[r2SCAN] K₂TeI₆ (space group I4/m): mean atomic volume = 43.4 Å^3/atom
[HSE06] MgHgZn2Te4 (space group Aem2): mean atomic volume = 31.6 Å^3/atom
[PBEsol] Zr₃Pd₂Ni₂P₄ (space group Pm): mean atomic volume = 15.4 Å^3/atom
[MACE-MPA-0 (machine-learned potential)] ScBi3Ru2O9 (space group C2/m): mean atomic volume = 13.5 Å^3/atom
[PBEsol] CoAu₂AgIn (space group P3m1): mean atomic volume = 17.9 Å^3/atom
[HSE06] UFeS3 (space group Cmcm) (remark: doubtful: it relaxed to a cell whose proportions differ from the given one's by over 8%): mean atomic volume = 19.5 Å^3/atom
[PET-OMat-S (machine-learned potential)] YZn₂AlGa (space group Pma2): mean atomic volume = 18.5 Å^3/atom
[r2SCAN+rVV10] NiSe2 (space group P-3m1): mean atomic volume = 18.2 Å^3/atom [experimental value: NiSe2 (Pa-3): volume = 17.67 Å³/atom (diffraction)]